Crystal	Space group	Case	measured	Theory	Remark	Result
Ba<sub>4</sub>Nb<sub>9</sub>HO<sub>16</sub>	Cmmm, no. 65	-	-	r2SCAN meta-GGA	-	E<sub>surf</sub> for the lowest-energy termination of the most easily formed face 0.61 J m⁻²; Φ (lowest-energy face, lowest-energy termination) 1.00 eV
Co3IrSi2P2	P21	(10-1) surface, no spin	-	r2SCAN meta-GGA	-	work function φ 5.1 eV
Mg3Cu2Be	Fd-3m	-	-	r2SCAN meta-GGA	-	E<sub>form</sub> -0.1 eV atom⁻¹
yttrium germanide Y<sub>2</sub>Ge<sub>5</sub>	Pmmn, no. 59	(112) face	-	r2SCAN meta-GGA	-	work function φ 3.8 eV
Ca<sub>3</sub>SbN	Pm-3m, no. 221	temperature: 300	-	Boltzmann equation in PET-MAD, on a structure that the potential relaxed and DFT didn't	-	orientationally averaged κ<sub>ph</sub> at T = 300 K from the BTE with MLIP force constants 6.56 W/m-K; largest principal value of the lattice thermal conductivity tensor at 300 K (machine learning interatomic potential, phonon BTE) 6.56 W/m-K; lowest directional lattice thermal conductivity at 300 K from the Boltzmann transport equation with a machine-learning interatomic potential 6.56 W/m-K; lattice thermal conductivity anisotropy ratio κ<sub>max</sub>/κ<sub>min</sub> at 300 K (BTE, machine-learned potential) 1.00; isotropic average of κ<sub>l</sub> at 300 K in the absence of isotopic disorder (MLFF-based Boltzmann transport calculation) 6.67 W/m-K; average phonon broadening relative to mode frequency at 300 K from the BTE with a machine-learning force field 1.58 %
ilmenite-type MnVO<sub>3</sub>	P-1, no. 2	-	-	r2SCAN+U	-	η<sub>OER</sub> 0.62 V; ΔG_O* − ΔG_OH* 1.85 eV; Gibbs free energy of OH adsorption 0.59 eV
calcium manganese aluminum oxide CaMnAlO<sub>4</sub>	Pnma, no. 62	-	-	r2SCAN meta-GGA	-	ρ<sub>calc</sub> 3.59 g/cm3; decomposition energy ΔE<sub>d</sub> (compound minus competing phases) 65 meV atom⁻¹; cohesive energy per atom 5.74 eV atom⁻¹
HgAu<sub>7</sub>TcSb<sub>7</sub>F<sub>48</sub>	P1, no. 1	-	-	r2SCAN+rVV10	the magnetic order is undecided	net magnetic moment μ 0.0 μB per atom
LiZn<sub>2</sub>Al<sub>2</sub>AsS<sub>4</sub>	C2, no. 5	-	-	r2SCAN meta-GGA	-	net magnetic moment μ 0.0 μB per atom
Li<sub>2</sub>B<sub>3</sub>C<sub>2</sub>N	Cmcm, no. 63	neutral N-site vacancy, N-rich	-	r2SCAN meta-GGA	-	formation energy 6.1 eV
Ag2UW2O10	Pnma	-	volume 13.56 Å³/atom (diffraction)	r2SCAN meta-GGA	-	volume per atom 13 Å^3/atom
thallium dysprosium selenide TlDySe<sub>2</sub>	R-3m, no. 166	-	-	HSE06 hybrid DFT	4f levels left out	theoretical direct band gap 2.53 eV; theoretical band gap with SOC 1.61 eV
silver selenide Ag<sub>2</sub>Se	Cmcm, no. 63	-	Ag2Se (P212121): density 8 g/cm³, cohesive energy 2.91 eV per atom (heats of formation)	r2SCAN meta-GGA	-	ρ<sub>calc</sub> 8.48 g/cm3; decomposition energy ΔE<sub>d</sub> (compound minus competing phases) 51 meV atom⁻¹; cohesive energy per atom 2.84 eV atom⁻¹; Fermi-level density of states 0.10 per eV per atom
Zr3WC4	P63/mmc	-	-	r2SCAN meta-GGA	-	decomposition energy ΔE<sub>d</sub> (compound minus competing phases) 24 meV atom⁻¹
orthorhombic CaHfO<sub>3</sub>	-	-	formation enthalpy -425.1 kcal/mol (298 K)	r2SCAN meta-GGA	-	E<sub>form</sub> -3.7 eV atom⁻¹
NiAl	Cmcm	-	NiAl (Pm-3m): volume 11.96 Å³/atom (diffraction)	r2SCAN meta-GGA	-	volume per atom 12 Å^3/atom
Ni<sub>2</sub>RuWRe<sub>2</sub>O<sub>11</sub>F	P-1, no. 2	-	-	r2SCAN meta-GGA	-	decomposition energy ΔE<sub>d</sub> (compound minus competing phases) 56 meV atom⁻¹
PdPtHg<sub>2</sub>Bi<sub>2</sub> intermetallic	P-1, no. 2	-	-	r2SCAN+rVV10	-	E<sub>form</sub> -0.2 eV atom⁻¹
MgGeV<sub>2</sub>O<sub>8</sub>	P1, no. 1	-	-	HSE06 hybrid DFT	-	E<sub>form</sub> -2.3 eV atom⁻¹
indium tantalum sulfide InTaS<sub>2</sub>	P-6m2, no. 187	-	-	r2SCAN+rVV10	with most of the surface rearranged	average surface energy of the equilibrium crystal shape 0.82 J m⁻²; fraction of the Wulff shape covered by the predominant {hkl} family 32 %; Wulff shape flatness 2.14; particle elongation (Gibbs–Wulff construction) 1; Wulff crystal sphericity 0.88; formation energy of a 5 nm nanoparticle -0.881 eV atom⁻¹
LiNbO3-type MgTiO3	R3c	-	MgTiO3 (R-3): volume 10.25 Å³/atom (diffraction)	r2SCAN meta-GGA	-	volume per atom 10 Å^3/atom
lanthanum aluminum germanide La<sub>7</sub>Al<sub>4</sub>Ge<sub>6</sub>	Cmmm, no. 65	-	-	r2SCAN meta-GGA	-	largest local moment 0.19 μ_B; saturation magnetization 0.00 T; abs(P(E<sub>F</sub>)) 0.00 %; energy by which FM order is favored over the best competing order -9 meV per magnetic atom
Na<sub>4</sub>MgGa<sub>2</sub>SnO<sub>8</sub>	P2/m, no. 10	-	-	r2SCAN+rVV10	-	ρ<sub>calc</sub> 4.90 g/cm3; decomposition energy ΔE<sub>d</sub> (compound minus competing phases) 13 meV atom⁻¹; cohesive energy per atom 4.57 eV atom⁻¹
iron germanide Fe<sub>3</sub>Ge	Pm-3m, no. 221	(111) face	-	r2SCAN meta-GGA	-	work function φ 4.7 eV